Compound  Symmetry  System  experiment  Method  Volume [Å³/atom]
Sr2NbMoO6 (strontium niobium molybdenum oxide)  P4/mbm, #127  -  -  r²SCAN  12.9
NiZr4S8  C2/m  -  -  r²SCAN  20.4
Li14Si3O13  C2, #5  -  -  r²SCAN  9.2
intermetallic Re2Rh2Ir  R3m, #160  -  -  r²SCAN  14.2
K3Au3Bi2  P63mc  -  -  r2SCAN+rVV10  34.9
CuAuF5  C2/c  -  CuAuF5 (P-1): volume 13.74 Å³/atom (diffraction)  GGA-PBE  15.4
CaCrO2  P4/mmm  -  -  HSE  12.2
LiTaS3 (lithium tantalum sulfide)  C2/m, #12  non-spin-polarized  -  r²SCAN  20.3
manganese(IV) oxide  Pbca, #61  -  MnO2 (P42/mnm): volume 9.21 Å³/atom (diffraction)  r2SCAN+U  9.6
K5Co2Fe3O10 (potassium cobalt iron oxide)  I-4, #82  -  -  r2SCAN+U  15.3
BaCoSi2O6  Cmme, #67  -  -  r2SCAN+U  14.3
LaOs2Ir4B2 (lanthanum osmium iridium boride)  I4/mmm, #139  -  -  GGA-PBE  15.0
Sr2LuSbO6  I4/m, #87  -  -  r2SCANh  13.7
LiEuCu2P2 (lithium europium copper phosphide)  P-3m1, #164  -  -  r²SCAN  15.6
Co3F8 (cobalt fluoride)  Cmmm, #65  -  -  r²SCAN  11.9
BaAuBO3  C2/m, #12  -  -  r²SCAN  18.1